Simulation summary

| formula | symmetry | functional | remark | B$_{0}$ [GPa] | experiment |
|---|---|---|---|---|---|
| RuIn2 | Fddd | MACE-MPA-0 (machine-learned potential) | - | 112 | - |
| cubic HfZr$_{3}$N$_{4}$ | Pm$\bar{3}$m | MACE-MPA-0 (machine-learned potential) | - | 258 | - |
| orthorhombic Pt$_{3}$Pd$_{5}$ | Cmm2 | MACE-MPA-0 (machine-learned potential) | - | 188 | - |
| cubic Sn$_{3}$As$_{4}$ | P$\bar{4}$3m | PET-OMat-S (machine-learned potential) | - | 37 | - |
| hexagonal ZnTe | P6$_{3}$mc | BLYP | - | 38 | ZnTe (F-43m): bulk modulus 50 GPa |
| rutile NbO$_{2}$ | - | MACE-MPA-0 (machine-learned potential) | - | 230 | NbO2 (tetragonal, I41/a): bulk modulus 234.19 GPa (296 K, isothermal, Hill average from single-crystal constants, ultrasonic pulse) |
| trigonal MgCdAsCl | P3m1 | PET-OMat-S (machine-learned potential) | - | 29 | - |
| CsSnClI2 | Pmmm | DFT-PBE | - | 15 | - |
| trigonal CdHgSeTe | P3m1 | DFT-PBEsol | - | 46 | - |
| cubic Ga$_{4}$AsN$_{3}$ | P$\bar{4}$3m | GFN1-xTB (tight binding) | - | 84 | - |
| trigonal CaH$_{2}$O$_{2}$ | P$\bar{3}$m1 | r2SCAN+rVV10 | - | 45 | bulk modulus 32.4 GPa (trigonal portlandite (brucite group), single crystal, Brillouin spectroscopy) |
| Ta4NbC5 | P-6m2 | PET-MAD-S 1.6 (machine-learned potential) | - | 223 | - |
| hexagonal Zr$_{5}$Sn$_{3}$ | P6$_{3}$/mcm | DFT-r2SCAN | - | 111 | - |
| cubic Hf$_{6}$GaPb | Pm$\bar{3}$ | MACE-MPA-0 (machine-learned potential) | - | 85 | - |
| tetragonal Mg$_{3}$SeTe$_{2}$ | I$\bar{4}$m2 | DFT-PBEsol | - | 39 | - |
| trigonal Te | P3$_{1}$21 | CHGNet 0.3.0 (machine-learned potential) | doubtful: it relaxed to a cell whose proportions differ from the given one's by over 8% | 19 | bulk modulus 23 GPa (298 K) |
| rhombohedral MoIr | R$\bar{3}$m | DFT-PBEsol | - | 332 | - |
| orthorhombic Ga$_{2}$AlSb$_{3}$ | Imm2 | DFT-PBEsol | - | 53 | - |
| orthorhombic ordered In0.25Ga0.25Al0.5Sb0.25As0.75 | Amm2, no. 38 | MACE-MPA-0 (machine-learned potential) | - | 60 | - |
| tetragonal Ti$_{3}$Cu$_{2}$Al$_{2}$ | I4mm | MACE-MPA-0 (machine-learned potential) | - | 130 | - |
| trigonal In$_{4}$Se$_{3}$S | P3m1 | PET-OMAD-S+D3(BJ) (machine-learned potential) | - | 37 | - |
| triclinic CsTlAs$_{2}$F$_{12}$ | P$\bar{1}$ | DFT-PBEsol | - | 17 | - |
| C40 TaSi$_{2}$ | - | DFT-r2SCAN | - | 196 | bulk modulus 192.5 GPa (295 K, resonant ultrasound spectroscopy) |
| In2GaAlP4 | P3m1 | DFT-PBE | - | 68 | - |